Simulation summary

revTPSS run on Li₄ReO₄ (I4/m) finished: density of states within about 0.2 eV of the Fermi level = 0.178 states/eV per atom, spin polarisation near the Fermi level = 20.09 %, largest spin moment on one atom = 0.182 μB
PW91 run on Na₃Cl₂Br (I4/mmm) finished: lowest optical phonon at the zone centre (negative if imaginary) = 35.61 cm⁻¹
DFT-PBE run on FePt₂Ni₉ (Cmmm), (001) in-plane biaxial strain of +1.5% finished: net moment = 0.8 μB/atom
vdW-DF-cx run on Ru, at p = 4 GPa finished: theoretical band gap = 0.0 eV; vs experimental value: Ru (P63/mmc) at ambient pressure: band gap = 0 eV (a metal, no gap)
PET-MAD-S 1.6 (machine-learned potential) run on SMoO₆ (P4/n) finished: highest zone-centre vibration of the computed cell = 1223 cm⁻¹
GLLB-SC run on InGaO₃ (R3̄) finished: theoretical smallest direct gap = 3.846 eV; vs experimental value: InGaO3 (β-Ga2O3 type, C2/m): band gap = 3.3 eV (approximate)
DFT-PBEsol run on Li₃Fe₃PdO₈ (R3̄m), (0001) in-plane biaxial strain of -1.6% finished: volume = 10 Å³/atom
WC run on Zr₄Al₂CN (P312) finished: density of states within about 0.4 eV of the Fermi level = 0.362 states/eV per atom
DFT-PBEsol run on KLaIrO₄ (I4mm), (110) in-plane biaxial strain of -0.75% finished: lattice constant a = 3.905 Å, lattice constant c = 12.42 Å, density = 7.616 g/cm³, mean distance to the nearest neighbour = 2.097 Å, shortest distance from Ir to its first shell of neighbours = 1.972 Å, longest distance from Ir to its first shell of neighbours = 2.047 Å
DFT-PBE run on LuScTa₂O₈ (C2) finished: lattice constant a = 6.873 Å, lattice constant b = 10.85 Å, lattice constant c = 5.012 Å, density = 8.373 g/cm³, mean distance to the nearest neighbour = 1.959 Å, β of the conventional cell = 131.1 °
PBE+D3(BJ) run on BiSbSe₃ (R3m) finished: bulk modulus = 40 GPa
PET-OMat-S (machine-learned potential) run on Mn₂FeCoNi₁₂ (Pmmm) finished: shear modulus (Hill average) = 91.73 GPa, Young's modulus (Hill average) = 234.2 GPa
DFT-PBEsol run on ZrMoC2 (P4/mmm), on the lattice of TaMoC2 finished: elastic Debye temperature = 780.2 K
SevenNet-l3i5 (machine-learned potential) run on ordered In₀.₅Ga₀.₅Te, 2D form finished: mean in-plane Young's modulus of the sheet = 34.92 N/m
DFT-r2SCAN run on InGeSbTe₄ (I4̄m2) finished: density of states within about 0.2 eV of the Fermi level = 0.317 states/eV per atom
HSE06@PBE run on Ca₄Al₆O₁₃ (I4̄3m) finished: theoretical band gap = 5.5 eV